We ran r²SCAN on alpha-zinc pyrovanadate (pressurized to 1.5 GPa) and found that its volume per atom is 12.8 Å³ per atom. In experiments on Zn2V2O7 (C2/m) at ambient pressure, the volume is 12.71 Å³/atom (diffraction).
We ran rev-vdW-DF2 on FeCl2F6 (R-3) (pressurized to 6 GPa) and found that its volume per atom is 12.5 Å³ per atom.
We ran MACE-MPA-0 (machine-learned potential) on Bi2BaO6 (P-31m) (pressurized to 7.5 GPa) and found that its volume per atom is 16.5 Å³ per atom.
We ran PBEsol on W3N (P6_322) and found that its volume per atom is 13.1 Å³ per atom.